Se in C2/m; PBE+D3; mean Fermi velocity ⟨v$_F$⟩ 6.149 10⁵ m/s; total energy with respect to the P3221 structure 123.3 meV per atom
Sc$_2$PbZrO$_6$ in Pmn2$_1$, uniaxially strained by +4.5% along [100]; DFT (PBE); volume per atom 13.1 Å3/atom
MnS$_2$ in Fd$\bar{3}$m; DFT (PBEsol); volume per atom 17.1 Å3/atom [measured: MnS2 (Pa-3): volume = 18.76 Å³/atom (diffraction)]
CoCuAl$_2$ in P4/mmm, uniaxially strained by +1.5% along [001]; MACE-MPA-0 (machine-learned potential); volume per atom 12.3 Å3/atom
Cu3Ge in P-6m2; LAK; density of states within about 0.2 eV of the Fermi energy 0.266 states/eV per atom; mean Fermi velocity ⟨v$_F$⟩ 10.36 10⁵ m/s
CrOsO$_6$ in P4/mbm; PET-OMat-S (machine-learned potential); volume per atom 12.8 Å3/atom
PdPBr in P2$_1$2$_1$2$_1$, -1% (100) biaxial strain; DFT (PBE); computed lowest direct bandgap 0.352 eV
ordered Si$_{2.5}$Ge$_{0.5}$C$_2$ in R3m; rev-vdW-DF2; cell length a 3.058 Å; unit-cell edge length c 46.63 Å; volumetric mass density 3.444 g/cm³; nearest-neighbor distance averaged over all atoms 1.945 Å
Fe$_2$Co$_3$Ag$_3$ in P4mm; EAM (force field); min. optical phonon freq. at Γ (imag. as negative) 107.1 cm-1
LaYTi$_2$Se$_6$ in Fm$\bar{3}$m; DFT (PBEsol); formation energy -1.18 eV per atom
tetragonal WSi$_2$ in I4/mmm, uniaxially strained by +2.4% along [110]; DFT (PBEsol) (remark: without LO-TO splitting); ω$_{max}$(Γ) 448 cm-1 [measured: WSi2 (I4/mmm): highest zone-centre phonon = 450 cm⁻¹ (film, Raman scattering)]
Sr$_4$Al$_2$PN in Amm2; DFT (PBE); volume per atom 29.3 Å3/atom
In$_2$GaAlSe$_6$ in R3; DFT (PBEsol); volumetric mass density 5.758 g/cm³; nearest-neighbor distance averaged over all atoms 2.574 Å; cell length a 6.654 Å; unit-cell edge length c 18.05 Å; average distance from the Se site to its 4 nearest neighbors 2.672 Å
ZnGeBr$_6$, two-dimensional crystal; DFT-LDA; E$_{vac}$ − E$_{VBM}$ 6.91 eV
In$_2$AlN$_3$ in I$\bar{4}$m2; PBE+D3; volume per atom 14.0 Å3/atom
CdI2-type HfS$_2$, -1% (0001) biaxial strain; PET-OMat-S+D3(BJ) (machine-learned potential); E(ε) − E(0) 2.357 meV per atom; average of the two in-plane principal stresses (tension taken as positive) -1.834 GPa